First-principles data

* wolframite-type NiMoO4, +1% isotropic strain within the (010) plane: DFT (r2SCAN) (remark: not the ground state; without LO-TO splitting) ω_max(Γ) 831 cm⁻¹; vs measured: unstrained NiMoO4 (P2/c): highest zone-centre phonon 852 cm⁻¹ (polycrystal, 295 K, Raman spectroscopy)